{"formula": "NiVO3", "sg": "R-3", "xc": "r2SCAN", "net moment [μB/atom]": 0.60}
{"formula": "tetragonal NiPt2Fe", "sg": "P4/mmm", "xc": "PBEsol", "net moment [μB/atom]": 1.17}
{"formula": "Cr2Te3", "sg": "R-3", "xc": "HSE06", "net moment [μB/atom]": 1.21, "observed": "Cr2Te3 (P-31c): net moment = 0.8 μB/atom (from magnetisation measurements)"}
{"formula": "rhombohedral AlCr3CoZnSe8", "sg": "R3m", "xc": "r2SCAN", "remark": "not the ground state", "net moment [μB/atom]": 0.86}
{"formula": "tetragonal Co4Sc5Ge", "sg": "P4/mmm", "xc": "r2SCAN", "net moment [μB/atom]": 0.16}
{"formula": "trigonal ZrV4S10", "sg": "P-3m1", "xc": "HSE06", "net moment [μB/atom]": 0.27}
{"formula": "monoclinic MnBPb", "sg": "P21/m", "case": "up-down-up-down spin configuration", "xc": "HSE06", "net moment [μB/atom]": 0.00}
{"formula": "tetragonal InNi2Pd", "sg": "P4/mmm", "case": "+2% (001) biaxial strain", "xc": "r2SCAN", "net moment [μB/atom]": 0.20}
{"formula": "orthorhombic Co2FeHf2", "sg": "Immm", "xc": "PBEsol", "net moment [μB/atom]": 0.50}
{"formula": "rhombohedral VCr2CdO6", "sg": "R3", "case": "uniaxial strain ∥ [11-20]: +3%", "xc": "HSE06", "net moment [μB/atom]": 0.70}
{"formula": "orthorhombic FeLaO3", "sg": "Imma", "case": "+0.8% (001) biaxial strain", "xc": "HSE06", "net moment [μB/atom]": 1.00, "observed": "unstrained FeLaO3 (orthorhombic perovskite, Pnma): saturation moment per atom = 0.0088 μB (single crystal, in a saturating field, weak ferromagnetic moment of canted antiferromagnet, bulk)"}
{"formula": "alpha-MnSO4", "case": "-3.6% (001) biaxial strain, out-of-plane dimension fixed", "xc": "optB86b-vdW", "net moment [μB/atom]": 0.83}
{"formula": "monoclinic C2CuN2Se2", "sg": "C2/m", "case": "pressure: 2 GPa", "xc": "optB88-vdW", "remark": "doubtful", "net moment [μB/atom]": 0.00}
{"formula": "orthorhombic CoCdF5", "sg": "Immm", "xc": "r2SCAN", "remark": "doubtful: two programs disagree under PBEsol", "net moment [μB/atom]": 0.57}
{"formula": "orthorhombic TaZrCrC3", "sg": "Imm2", "xc": "PBEsol", "net moment [μB/atom]": 0.32}
{"formula": "trigonal GaCrCu2O4", "sg": "P-3m1", "case": "UUD spin structure", "xc": "PBEsol+SOC", "net moment [μB/atom]": 0.12}